Computed values

Crystal  Space group  Case  Method  Remark  Maximum zone-center phonon frequency (no LO-TO splitting) [cm⁻¹]  measured
Pb2SnSSe2  P-3m1  -2% biaxial strain in the (10-10) plane  r2SCAN  without LO-TO splitting  209  -
orthorhombic SrCuO2  -  +1.2% shear strain between [010] and [001]  r2SCAN  without LO-TO splitting  578  unstrained SrCuO2 (Cmcm): highest zone-centre phonon = 580 cm⁻¹ (single crystal, polarized far-infrared reflectivity fit)
Y2O2Se  P-3m1  -  PBEsol  without LO-TO splitting  455  -
InB4NAs4  R3m  -  r2SCAN  without LO-TO splitting  945  -
AuLaO2  R-3m  -  PET-MAD-S 1.6 (machine-learned potential)  without LO-TO splitting  636  -
Ba2TcH7  Cm  -  PBEsol  without LO-TO splitting  1939  -
Sn4TiS4Se6  P3m1  +0.75% biaxial strain in the (0001) plane  rVV10  without LO-TO splitting  302  -
BeZnPb2As4  I-42m  -  PET-OMAD-S (machine-learned potential)  without LO-TO splitting  481  -
zincblende HgSe  F-43m  -1.5% uniaxial strain along [111], other dimensions held  LDA  without LO-TO splitting  142  unstrained HgSe (F-43m): highest zone-centre phonon = 132 cm⁻¹ (far-infrared reflectivity)
Au2In3Sb  R3m  -  PBEsol  without LO-TO splitting  130  -
V3In  Pm-3n  -  MACE-MPA-0 (machine-learned potential)  without LO-TO splitting  190  -
ZnTeO4  P2/c  -  PET-OMat-S+D3(BJ) (machine-learned potential)  without LO-TO splitting  748  -
ordered Sn0.5Si0.125Ge0.375  Pmm2  +4.5% shear strain between [001] and [100]  r2SCAN  without LO-TO splitting  349  -
Rb2Cs2ThO4  C2/m  -  SevenNet-l3i5 (machine-learned potential)  without LO-TO splitting  452  -
Li2Al2SSe3  C2  -  PET-OMAD-S+D3(BJ) (machine-learned potential)  without LO-TO splitting  419  -
SrLaAu2P2  P-3m1  -  PBEsol  without LO-TO splitting  261  -
Rb3AgI4  Cmmm  on the lattice of Rb3InI4  r2SCAN  without LO-TO splitting  129  -
ordered Zn0.2Hg0.8Se  I-4m2  -  PET-OMAD-S+D3(BJ) (machine-learned potential)  without LO-TO splitting  211  -
Y2Co2RhSn  C2/m  on the lattice of Y2Co2RhGe  PET-OMat-S (machine-learned potential)  without LO-TO splitting  343  -
Zr2MoPd  P4/mmm  on the lattice of Ti2MoPd  HISS  without LO-TO splitting  293  -
CsCl-type RuSi  Pm-3m  -  vdW-DF-cx  without LO-TO splitting  226  -
SiF4  I-43m  -  LDA  without LO-TO splitting  968  -
NbIr  P4/mmm  +1.6% biaxial strain in the (110) plane, other dimensions held  PBEsol  without LO-TO splitting  189  -
BaCu3O4  Cmmm  +3% biaxial strain in the (010) plane  PBEsol  without LO-TO splitting  519  -
HfPdCuIn  F-43m  +4.5% biaxial strain in the (110) plane, other dimensions held  r2SCAN  without LO-TO splitting  142  -
WTiCN  R3m  at 7.5 GPa  HSE06  without LO-TO splitting  749  -
ordered Ga0.25Al0.75As0.75Sb0.25  R3m  -  PET-OMAD-S (machine-learned potential)  without LO-TO splitting  363  -
tetragonal perovskite SrRuO3  I4/mcm  -2% uniaxial strain along [001]  PBEsol  doubtful; without LO-TO splitting  724  -
WPd3  I4/mmm  at 10 GPa  HSE06  without LO-TO splitting  250  -
BiSBr  P21/m  +0.8% biaxial strain in the (100) plane  r²SCAN+D3(BJ)  without LO-TO splitting  271  BiSBr (Pnma): highest zone-centre phonon = 287 cm⁻¹ (at room temperature, by Raman spectroscopy, on crystals)
BaLaCa2Pt  P4/mmm  -  PBEsol  without LO-TO splitting  200  -
BaMgPd2Zn2  P-3m1  -  PBEsol  without LO-TO splitting  240  -